Simulation summary

compound & symmetry & system & functional & remark & result & experiment \\
\hline
orthorhombic BeZn₃Se₂Te₂ & Pmm2, #25 & at 3 GPa & HISS+SOC & - & calculated lowest direct bandgap 2.673 eV & - \\
KLiPdO2 & C2/m & - & DFT (PBEsol) & - & calculated lowest direct bandgap 1.486 eV & - \\
trigonal MgBeZn₄S₆ & P3m1, #156 & - & revM06 & - & calculated lowest direct bandgap 5.286 eV & - \\
Ga3Al2P3Sb2 & Imm2 & -2% biaxial strain in the (001) plane & PBE0 & - & calculated lowest direct bandgap 1.712 eV & - \\
orthorhombic V₂MoO₈ & Cmm2, #35 & +1% uniaxial strain along [100] & DD-r2SCANH & - & calculated lowest direct bandgap 3.021 eV & - \\
trigonal ZnO & P3m1, #156 & +2.4% biaxial strain in the (0001) plane & GW (G₀W₀@HSE06) & - & calculated lowest direct bandgap 2.862 eV & unstrained ZnO (P63mc): band gap 3.4 eV \\
tetragonal ordered CdS₀.₅Se₀.₅ & P-4m2, #115 & - & evGW@r2SCAN & - & calculated lowest direct bandgap 1.929 eV & - \\
rhombohedral MgZnSSe & R3m, #160 & +3% biaxial strain in the (10-10) plane & HSE06 hybrid DFT & - & calculated lowest direct bandgap 2.414 eV & - \\
rhombohedral Ge₄SSeTe₂ & R3m, #160 & -0.5% biaxial strain in the (0001) plane & HSE12s & - & calculated lowest direct bandgap 0.923 eV; elastic strain energy 0.384 meV per atom; average in-plane stress (σ_xx + σ_yy)/2 (tensile > 0) -0.496 GPa & - \\
tetragonal CaSnO₂S & P4mm, #99 & - & DD-RSH-CAM & - & calculated lowest direct bandgap 2.418 eV & - \\
trigonal NaSrInF₆ & P312, #149 & at 7.5 GPa & HSE06 hybrid DFT & - & calculated lowest direct bandgap 8.126 eV & - \\
Sc2InGaN4 & R3m & +2.4% uniaxial strain along [0001], other dimensions held & AM05 & - & calculated lowest direct bandgap 1.246 eV & - \\
triclinic K₆B₂AsP₃ & P1, #1 & - & TASK & - & calculated lowest direct bandgap 3.228 eV & - \\
Cs2AuH5 & I4mm & - & PBEsol+D3 & - & calculated lowest direct bandgap 1.177 eV & - \\
orthorhombic Nb₂O₅ & Fdd2, #43 & - & r2SCAN meta-GGA & doubtful: it relaxed to a cell whose proportions differ from the given one's by over 8% & calculated lowest direct bandgap 4.396 eV & Nb2O5 (orthorhombic, Pbam): band gap 3.5 eV \\
monoclinic BaC₂ & C2/c, #15 & - & HSE06 hybrid DFT & - & calculated lowest direct bandgap 3.377 eV & - \\